GeBi$_2$Te$_4$ [R-3m], pressure: 1.5 GPa
functional: vdW-DF-cx
calculated E$_{gap}$: 0.4 eV
experiment: GeBi2Te4 (R-3m) at ambient pressure: band gap 0.2 eV